DFT results

r²SCAN predicts that AuPb (P6_3/mmc) has a c13 of 54.77 GPa, a c33 of 118.1 GPa, a c44 of 23.38 GPa, a polycrystalline Poisson's ratio ν (Hill average) of 0.389, a longitudinal sound velocity v_l (polycrystalline) of 2.619 km/s and a speed of sound (shear waves, polycrystal) of 1.116 km/s.
HSE06 gives 1T-PdTe2 (under biaxial strain of -1.5% in the (10-10) plane) a density of states within about 0.2 eV of the Fermi energy of 0.376 states/eV per atom, an average electron speed at the Fermi level of 6.861 10⁵ m/s, a strain energy per atom of 3.641 meV atom⁻¹ and a ⟨σ_∥⟩ (tension positive) of -1.522 GPa.
HSE06 predicts that FeCo3Ni3 (Cm) has a calculated band gap of 0.00 eV.
r²SCAN gives Zr3AlS (Cmcm) a compression modulus of 123 GPa.
MACE-MPA-0 (machine-learned potential) gives cubic PuAl3 (under biaxial strain of +4.5% in the (001) plane) a strain energy per atom of 33.76 meV atom⁻¹ and a ⟨σ_∥⟩ (tension positive) of 5.559 GPa.
GAM predicts that ZrFeCo4 (F-43m) has a mean atomic volume of 13.1 Å3/atom.
HSE06 gives a sheet of ordered GeSe0.5Te0.5 (strained -1.5% along both in-plane axes) an IP of 4.33 eV.
AK13 gives ordered In0.6Sc0.4N (C2/m) (+1% [001] uniaxial strain) a calculated band gap of 1.83 eV.
HSE06 predicts that Li4FeP2 (Immm) has a net spin moment of 0.43 μB per atom.
GGA-PBEsol predicts that WNi2Si3 (R3m) has a density of states within about 0.2 eV of the Fermi energy of 0.429 states/eV per atom.
r2SCAN+rVV10 gives ordered SrSe0.8Te0.2 (I4/m) a calculated band gap of 2.43 eV.
rSCAN predicts that V2Al (I4/mmm) (remark: doubtful: it includes the strain energy of another functional's geometry) has a formation enthalpy of -0.23 eV atom⁻¹.
r²SCAN gives Cd5SSeTe3 (Cm) (under biaxial strain of +1.5% in the (001) plane) a mean atomic volume of 32.0 Å3/atom.
BLYP gives IrIn2 (Fm-3m) a minimum optical phonon frequency ω_min at the Γ point (imaginary modes negative) of 115.0 1/cm.
SCAN0 predicts that C6H9N3S2 (P2_1) has a calculated band gap of 3.76 eV.
r2SCAN+D3(BJ)-ATM gives beta-MoB a calculated band gap of 0.00 eV. When it is measured, the band gap is 0 eV (β, metallic, no gap).
PET-OMat-S (machine-learned potential) predicts that Ba2SrCu3As3 (R32) (R32 order with 42% unlike pairs) has a formation enthalpy of -0.74 eV atom⁻¹.
GGA-PBEsol predicts that In3AlP2Sb2 (C2) has an energy relative to the Cmm2 ordering of 5.988 meV atom⁻¹.
r²SCAN predicts that In3Ga3P2As4 (P3m1) (+0.8% biaxial strain in the (11-20) plane) has a strain energy per atom of 1.233 meV atom⁻¹ and a ⟨σ_∥⟩ (tension positive) of 1.086 GPa.
BEEF-vdW predicts that Sr2FeWO6 (Fm-3m) (FM) (remark: doubtful: the cell isn't fully relaxed) has a mean atomic volume of 12.4 Å3/atom. When Sr2FeWO6 (P21/c) is measured, the volume is 12.57 Å³/atom (diffraction).
EV93 gives N-Nb2O5 (under biaxial strain of -2% in the (001) plane) a calculated minimum direct band gap of 2.537 eV. In experiments on unstrained Nb2O5 (orthorhombic T-phase, Pbam), the band gap is 3.42 eV (powder, UV-vis spectroscopy).
r²SCAN predicts that Sr2GeO2Se2 (C2/m) has an average Se-site bond length (2 nearest neighbors) of 2.711 Å.
rVV10 gives C3Se8 (P-1) (remark: without LO-TO splitting) a top zone-centre optical mode of 1406 1/cm.
MS-PBEl gives CdGaBiTe (R3m) a mean atomic volume of 34.0 Å3/atom.
HSE06 gives Ga4B3Sb7 (R3) a mass per unit volume of 5.853 g/cc, a mean NN distance of 2.388 Å, a unit-cell parameter a of 10.72 Å, a unit-cell parameter c of 9.942 Å and a mean radius of the first coordination shell around the antimony site of 2.348 Å.
r²SCAN predicts that BiSbTe (P4/nmm) (remark: without LO-TO splitting) has a top zone-centre optical mode of 97 1/cm.
N12 gives VCuSn2 (P4/mmm) (remark: not the ground state; doubtful) a density of states within about 0.2 eV of the Fermi energy of 0.914 states/eV per atom, an average electron speed at the Fermi level of 3.750 10⁵ m/s, a Voigt–Reuss–Hill shear modulus of 21.49 GPa, a VRH Young's modulus of 60.42 GPa, a c11 of 140.1 GPa and a c12 of 76.16 GPa.
HSE06 predicts that cubic Ba2BiTaO6 (Fm-3m) (at 5 GPa) has a calculated band gap of 3.59 eV. Experimentally, Ba2BiTaO6 (R-3) has a band gap of 3.2 eV (film, 40 nm, optical absorption).
HSE06 predicts that MnPt5Zn4 (P4/mmm) has a density of states within about 0.2 eV of the Fermi energy of 0.175 states/eV per atom, a spin polarization near the Fermi level of -0.98 % and a maximum spin magnetic moment on a single atom of 4.400 μB.
rVV10 predicts that C28H12F4N4O2S2 (P-1) (at 4 GPa) has a minimum optical phonon frequency ω_min at the Γ point (imaginary modes negative) of 59.44 1/cm.
HISS+SOC predicts that Sr2LiAgP2 (Pmm2) has a calculated band gap of 0.71 eV.
GGA-PBEsol gives NaLi2Rh3Se6 (R-3) a compression modulus of 61 GPa.